- Mg2VN3 (space group Cmc21): r²SCAN average volume per atom 12.0 Å³/atom
- Ca5ZnO6 (calcium zinc oxide) (space group C2/m, No. 12): r²SCAN mean on-site interatomic force constant (IFC) for Ca 162 N/m, mean on-site interatomic force constant (IFC) for Zn 61 N/m, mean on-site interatomic force constant (IFC) for O 125 N/m
- GeSbS (space group Pnna, No. 52), electrons as charge carriers: HSE06 + SOC thermoelectric power (TEP) at 300 K with doping of 1e+18 per cubic centimetre -529 uV/K, thermoelectric power (TEP) at 300 K with doping of 1e+19 per cubic centimetre -334 uV/K, thermoelectric power (TEP) at 300 K with doping of 1e+20 per cubic centimetre -158 uV/K, thermoelectric power (TEP) at 300 K with doping of 1e+21 per cubic centimetre -50 uV/K
- PbSnTe2 (lead tin telluride) (space group R-3m, No. 166): r²SCAN+rVV10 (remark: without LO-TO splitting) ω_max(Γ) 111 cm^-1 [observed: Pb0.5Sn0.5Te (alloy, cubic rocksalt, Fm-3m): highest zone-centre phonon = 29.04 cm⁻¹ (5 K, inelastic neutron scattering)]
- Ba2Cd2As3 (space group C2/m), holes: HSE06 + SOC maximum S²σ/τ at 300 K 7.3 ×10¹⁰ W/(m K² s), maximum S²σ/τ at 600 K 13 ×10¹⁰ W/(m K² s), maximum S²σ/τ at 900 K 16 ×10¹⁰ W/(m K² s)
- ordered Hf0.875Zr0.125O2 (space group P1, No. 1), calculated at 300 K: r²SCAN lattice thermal conductivity along the a axis within a single 100 nm grain 5.7 W/m-K, lattice contribution to the thermal conductivity along b within one grain of size 100 nm 5.6 W/m-K, κL ∥ c (within one 100 nm grain) 5.3 W/m-K
- BaMg3Sn2 (space group C2/m), at 300 K: r²SCAN (remark: metallic, and in good metals electrons carry most of the heat; the lattice part leaves out scattering by electrons, so may be too high) lattice thermal conductivity along the a axis within a single 100 nm grain 1.4 W/m-K, lattice contribution to the thermal conductivity along b within one grain of size 100 nm 1.8 W/m-K, κL ∥ c (within one 100 nm grain) 1.1 W/m-K
- orthorhombic PdSn, calculated at 300 K: r²SCAN (remark: metallic, and in good metals electrons carry most of the heat; the lattice part leaves out scattering by electrons, so may be too high) electronic thermal conductivity from the Wiedemann–Franz law at 300 K 61 W/m-K, phononic part of the thermal conductivity for heat flow along the crystallographic a axis 3.8 W/m-K, lattice thermal conductivity along [010] 2.9 W/m-K, κph ∥ c 2.6 W/m-K
- NaBrO2·3H2O (space group P-1): r²SCAN+rVV10 and r²SCAN electron–LO-phonon coupling constant αe 6.89, dimensionless Fröhlich hole–phonon coupling constant 8.58, mean longitudinal optical phonon energy 43 meV
- ordered Sc4.5Al1.5N (space group P-3m1, No. 164): r²SCAN Δa/a0 in percent at a ΔV/V0 of 1% 0.33, percentage lattice strain Δc/c at 1% volume dilatation 0.33
- W5Ge3 (space group I4/mcm): r²SCAN max. phonon frequency 317 cm^-1, centroid of the phonon DOS 157 cm^-1, ΘD from the first moment of the phonon DOS 302 K, maximum phonon gap width Δω_max 0 cm^-1, zero-point energy (ZPE) 29.2 meV atom⁻¹, cV(298 K) 0.166 J/g·K
- HI (space group C2/c): r²SCAN+rVV10 cV(298 K) 0.299 J/g·K